{"formula": "monoclinic AuYSe2", "sg": "C2/m", "xc": "DSH", "calculated smallest valence-to-conduction band gap at the same k-point [eV]": 3.512}
{"formula": "cubic CdMgRb2F6", "sg": "Fm-3m", "xc": "WC", "calculated smallest valence-to-conduction band gap at the same k-point [eV]": 5.092}
{"formula": "monoclinic strontium peroxide (SrO2)", "sg": "C2/c", "case": "at p = 10 GPa", "xc": "HSE06 hybrid DFT", "calculated smallest valence-to-conduction band gap at the same k-point [eV]": 4.526}
{"formula": "InAl2Sb3", "sg": "Imm2", "xc": "PBE0", "calculated smallest valence-to-conduction band gap at the same k-point [eV]": 2.136}
{"formula": "γ-nitrogen (N)", "xc": "PBEsol+D3(BJ)", "calculated smallest valence-to-conduction band gap at the same k-point [eV]": 7.033, "observed": "N2 (Pa-3): optical gap 8.5 eV (film, 6 K, VUV absorption)"}
{"formula": "rhombohedral ordered CdS0.4Se0.6", "sg": "R3m", "xc": "TASK", "calculated smallest valence-to-conduction band gap at the same k-point [eV]": 2.032}
{"formula": "monoclinic Sr4GeSI2", "sg": "P2/m", "xc": "HSE06 hybrid DFT", "calculated smallest valence-to-conduction band gap at the same k-point [eV]": 0.648}
{"formula": "trigonal BeBaPH", "sg": "P3m1", "xc": "r2SCAN meta-GGA", "calculated smallest valence-to-conduction band gap at the same k-point [eV]": 2.392}
{"formula": "wurtzite boron arsenide", "xc": "r2SCAN-L", "calculated smallest valence-to-conduction band gap at the same k-point [eV]": 2.250, "observed": "BAs (F-43m): smallest direct gap 4.12 eV (298 K, ellipsometry)"}
{"formula": "trigonal GaRbSbH", "sg": "P3m1", "xc": "DD-RSH-CAM", "calculated smallest valence-to-conduction band gap at the same k-point [eV]": 1.365}
{"formula": "monoclinic Cd2CaCs2Se4", "sg": "C2/m", "case": "-2% equibiaxial strain in (010)", "xc": "r2SCAN meta-GGA", "calculated smallest valence-to-conduction band gap at the same k-point [eV]": 1.972}
{"formula": "rhombohedral ordered MgS0.5Te0.5", "sg": "R3m", "xc": "DSH", "calculated smallest valence-to-conduction band gap at the same k-point [eV]": 2.866}
{"formula": "orthorhombic AlGa2InSb4", "sg": "Amm2", "case": "-2% equibiaxial strain in (100)", "xc": "B3LYP", "calculated smallest valence-to-conduction band gap at the same k-point [eV]": 1.148}
{"formula": "trirutile-type Bi2MgO6", "case": "-0.5% equibiaxial strain in (001)", "xc": "HSE06 hybrid DFT", "calculated smallest valence-to-conduction band gap at the same k-point [eV]": 1.229, "strain energy per atom [meV/atom]": 0.471, "⟨σ∥⟩ (tension positive) [GPa]": -1.184, "observed": "unstrained Bi2MgO6 (P42/mnm): optical gap 1.61 eV (diffuse reflectance)"}
{"formula": "delafossite silver indium oxide", "sg": "R-3m", "xc": "PBEsol+D3(BJ)", "calculated smallest valence-to-conduction band gap at the same k-point [eV]": 0.960, "observed": "smallest direct gap 3.0 eV (3-layer polytype, powder, diffuse reflectance)"}
{"formula": "cubic Be4Se3O", "sg": "P-43m", "case": "+1% [110] uniaxial strain", "xc": "HSE06 hybrid DFT", "calculated smallest valence-to-conduction band gap at the same k-point [eV]": 2.587}
{"formula": "monoclinic Zn2Pb3Se5", "sg": "C2/m", "xc": "DFT (PBEsol)", "remark": "doubtful: the gap is so narrow that the bands may be crossed or inverted", "calculated smallest valence-to-conduction band gap at the same k-point [eV]": 0.023}
{"formula": "trigonal IrPbKH6", "sg": "P3m1", "xc": "DD-r2SCANH", "calculated smallest valence-to-conduction band gap at the same k-point [eV]": 3.796}
{"formula": "SrMg2P2", "sg": "P-3m1", "xc": "B3LYP", "calculated smallest valence-to-conduction band gap at the same k-point [eV]": 3.410}
{"formula": "monoclinic InAcLi2Se3S", "sg": "Cm", "xc": "SCAN0", "calculated smallest valence-to-conduction band gap at the same k-point [eV]": 4.344}
{"formula": "orthorhombic Cu2LiKBr4", "sg": "I222", "xc": "HSEsol", "calculated smallest valence-to-conduction band gap at the same k-point [eV]": 4.391}
{"formula": "tetragonal AlGaInBAs4", "sg": "I-4", "xc": "PBE0", "calculated smallest valence-to-conduction band gap at the same k-point [eV]": 2.266}
{"formula": "rhombohedral GaIn3Mg2O8", "sg": "R-3m", "case": "-3.6% equibiaxial strain in (11-20)", "xc": "TASK", "calculated smallest valence-to-conduction band gap at the same k-point [eV]": 4.019}
{"formula": "trigonal Zn2MgS3", "sg": "P3m1", "case": "at p = 2 GPa", "xc": "PBEsol+D3", "calculated smallest valence-to-conduction band gap at the same k-point [eV]": 2.450}